Simulation summary

In the lab, bulk Mg3N2 (Ia-3) shows a band gap of 2.8 eV.
Q: What does HSE06 give for Mg$_3$N$_2$(10-10) [P6$_3$/mmc] (thickness t = 9.0 Å)?
A: The theoretical band gap is 1.24 eV.

Task: estimate the HSE06 result for a sulfur atom occupying an antimony lattice site (S$_{Sb}$) in K$_2$CaCdSb$_2$ [P-4m2] (substituted fraction x = 1/8).
Answer: theoretical widest gap near the Fermi level 0.925 eV and theoretical gap between filled and empty levels 0.000 eV

Task: estimate the r2SCAN result for Ga$_7$P$_3$As$_4$ [R3m].
Answer: lattice constant a 3.941 Å and lattice constant c 67.59 Å

Q: What does r2SCAN+SOC give for CsTl$_2$NbTe$_4$ [I-42m] (remark: doubtful: it includes the strain energy of another functional's geometry)?
A: The formation energy is -0.60 eV/atom.

Task: estimate the HSE06 result for a neutral As-on-Al antisite in AlB2As3 [P3m1] (54-atom cell).
Answer: theoretical widest gap near the Fermi level 0.562 eV and theoretical gap between filled and empty levels 0.562 eV

Task: estimate the HSE06 result for the (10-10) surface of ZrNi3Zn2 [P-3m1] (7.2 Å film).
Answer: work function 3.45 eV

Q: What does r2SCAN give for a neutral boron interstitial (B$_{i}$) in Y$_2$NiSi$_3$ [P6/mmm] (24 atoms/cell)?
A: The density of states within about 0.4 eV of the Fermi level is 0.330 states/eV per atom.

Task: estimate the r2SCAN result for Fe substituting for Ni in Ni3Si [P63/mmc] (1 in 18).
Answer: lattice constant a 4.946 Å, lattice constant c 3.980 Å, mean distance from the doped site to its 12 nearest neighbours 2.475 Å and change in volume per atom 0.975 %